First-principles data

HSE06 predicts that NaLiTi2S4 (P21/m) (2 + 2 superlattice) has a volume of 16.8 Å³ per atom. PBEsol predicts that CdHgRu4P2 (Amm2) (1 + 1 superlattice) has a density of states within about 0.4 eV of the Fermi level of 0.666 states/eV per atom. r²SCAN+rVV10 gives Zr₈FeNiCo₂ (P422, no. 89) (m/n superlattice, m = 1, n = 1) a calculated band gap of 0.00 eV. LAK gives SnGeO₄ (Cmmm, no. 65) (remark: doubtful: it includes the strain energy of another functional's geometry) a formation energy of -1.91 eV per atom. HSE06 predicts that Hf₂Zr₂RuRh₃ (Amm2, no. 38) (m/n superlattice, m = 1, n = 1) has a calculated band gap of 0.00 eV. MS-B86bl gives Ta₄W₂TiAl (P4/mmm, no. 123) (m/n superlattice, m = 2, n = 2) a formation energy of -0.05 eV per atom. HSE06 gives AlB2-type HfB₂ (P6/mmm, no. 191) a volume of 9.9 Å³ per atom. When it is measured, the volume is 9.90 Å³/atom (diffraction). r²SCAN+rVV10 predicts that SrLaRh (Cmcm) has a formation energy of -0.46 eV per atom.